Computed values

Calculations on RhNiAg<sub>4</sub> in Pmmm (on the lattice of RhPdAg4) with optB86b-vdW (remark: doubtful) yield a spin polarisation near the Fermi level of -20.48 %. With optB86b-vdW, we obtain for LiNaAlGaS<sub>4</sub> in I-4 an electron effective mass of 0.37 m_e. With DFT (LDA), we obtain for δ-Pd2Al3 in P-3m1 a density of states within about 0.2 eV of the Fermi level of 0.225 states/eV per atom. With DFT-r2SCAN, we obtain for kotulskite (PdTe) in P6<sub>3</sub>/mmc (-0.5% biaxial strain in the (0001) plane) a strain normal to the (0001) plane of 0.549 %. With HISS, we obtain for SrMgAu<sub>2</sub>Zn<sub>2</sub> in P-3m1 a lowest optical phonon at the zone centre (negative if imaginary) of 53.17 cm⁻¹. With DFT-HSE06, we obtain for YPdAuAg in I-4m2 a computed band gap of 0.00 eV. With PET-MAD-S 1.6 (machine-learned potential), we obtain for BeHg<sub>3</sub>Te<sub>4</sub> in P-4m2 a shear modulus (Hill average) of 16.32 GPa, a Young's modulus (Hill average) of 43.50 GPa, an elastic constant C11 of 67.68 GPa, an elastic constant C12 of 22.97 GPa, an elastic constant C13 of 37.01 GPa and an elastic constant C33 of 60.48 GPa. With SCAN, we obtain for Ta<sub>2</sub>Ti<sub>2</sub>CN<sub>3</sub> in P3m1 (on the lattice of Ta2W2CN3) a magnetic moment of 0.20 μB/atom. Calculations on inverse spinel Zn<sub>2</sub>SnO<sub>4</sub> in Imma with PET-OMat-S (machine-learned potential) yield a mean lattice thermal conductivity at 300 K of 9.239 W/(m K) and a mean lattice thermal conductivity at 300 K with a single isotope of each element of 9.406 W/(m K). Calculations on Ag<sub>2</sub>HgSiSe<sub>3</sub>Te in Cm (+0.75% biaxial strain in the (001) plane) with DFT-r2SCAN yield a lattice constant a of 8.597 Å, a lattice constant b of 8.437 Å, a lattice constant c of 7.327 Å, a density of 6.160 g/cm³, a mean distance to the nearest neighbour of 2.465 Å and a shortest distance from Se to its first shell of neighbours of 2.288 Å. Calculations on Zr<sub>2</sub>Co<sub>2</sub>FeNi in C2/m (on the lattice of Zr2Co2NiPd) with DFT-HSE06 yield a magnetic moment of 0.87 μB/atom. With DFT-HSE06, we obtain for MoNi in Pmma a density of states within about 0.2 eV of the Fermi level of 0.614 states/eV per atom. With DFT-HSE06, we obtain for InAl<sub>3</sub>As<sub>2</sub>Sb<sub>2</sub> in R3m (at 6 GPa) a volume of 25.3 Å³/atom. With DFT-HSE06, we obtain for Sr<sub>2</sub>CdPbTe<sub>4</sub> in P2/m a computed band gap of 1.56 eV. With r²SCAN+D3(BJ), we obtain for NbSe2 in C2/m a density of states within about 0.4 eV of the Fermi level of 0.532 states/eV per atom and a highest zone-centre vibration of the computed cell of 311.8 cm⁻¹. With DFT-HSE06, we obtain for Cu<sub>2</sub>ScAlCl<sub>8</sub> in C2 (remark: doubtful: it includes the strain energy of another functional's geometry) an energy of mixing from CuScCl4 and CuAlCl4 in the I-4 structure of 1.242 meV/atom. Calculations on CdZn<sub>3</sub>Hg<sub>2</sub>S<sub>5</sub>Se in Cm (+3.6% biaxial strain in the (001) plane, other dimensions held) with r²SCANh+SOC yield a computed smallest direct gap of 1.266 eV, an energy relative to the unstrained cell of 26.67 meV/atom and a mean in-plane stress, positive in tension of 4.818 GPa. With DFT-HSE06, we obtain for SiO<sub>2</sub> in P2<sub>1</sub>/c a computed smallest direct gap of 7.491 eV. Experiment gives SiO2 (P42/mnm) an optical gap of 8.75 eV (single crystal, 290 K, optical absorption threshold). With DFT-PBEsol, we obtain for GaAlP2 in I-42d (remark: without LO-TO splitting) a highest zone-center phonon of 439 cm-1. With DFT-r2SCAN, we obtain for Ru<sub>2</sub>NiAl<sub>3</sub> in P-3m1 (at 5 GPa) a lattice constant a of 4.133 Å, a lattice constant c of 5.042 Å, a density of 7.608 g/cm³, a mean distance to the nearest neighbour of 2.500 Å, a shortest distance from Ru to its first shell of neighbours of 2.490 Å and a longest distance from Ru to its first shell of neighbours of 2.552 Å. With DFT-r2SCAN, we obtain for LiNaMoO<sub>4</sub> in I-4 (remark: doubtful) a hole mass (harmonic mean over directions) of 6.957 m_e. With DFT-PBEsol, we obtain for WTiSi2 in Imm2 (remark: without LO-TO splitting) a highest zone-center phonon of 443 cm-1. With DFT-HSE06, we obtain for ZnMn<sub>2</sub>SnO<sub>6</sub> in R3 an electron effective mass of 1.16 m_e. With DFT-r2SCAN, we obtain for HfW<sub>2</sub>N in P4/nmm a density of states within about 0.2 eV of the Fermi level of 0.440 states/eV per atom. Calculations on HfVS<sub>4</sub> in P2/m with rVV10 yield a formation energy of -1.28 eV/atom. With DFT-r2SCAN, we obtain for CsCl-type PdAl (+2.25% shear strain between [110] and [001]) (remark: without LO-TO splitting) a highest zone-center phonon of 252 cm-1. Calculations on BeCdGe<sub>2</sub>P<sub>4</sub> in I-4 with DFT-r2SCAN yield a longitudinal speed of sound in a polycrystal of 6.083 km/s, a transverse speed of sound in a polycrystal of 3.557 km/s and an elastic Debye temperature of 433.4 K. With optB86b-vdW, we obtain for LiSr<sub>2</sub>CuO<sub>4</sub> in P4/mmm (remark: without LO-TO splitting) a highest zone-center phonon of 567 cm-1. With WC, we obtain for Ni<sub>2</sub>CuGa in P4/mmm (+4.5% shear strain between [110] and [001]) a density of states within about 0.2 eV of the Fermi level of 0.318 states/eV per atom. With AM05, we obtain for Ra<sub>4</sub>SrO<sub>5</sub> in I4/m (remark: doubtful) an electron effective mass of 0.51 m_e. Calculations on NbW<sub>3</sub>Al<sub>4</sub> in Pm with DFT-PBEsol yield a volume of 15.5 Å³/atom. With DFT (LDA), we obtain for W<sub>3</sub>TiCN<sub>3</sub> in P4mm (remark: doubtful: it includes the strain energy of another functional's geometry) a formation energy of -0.66 eV/atom.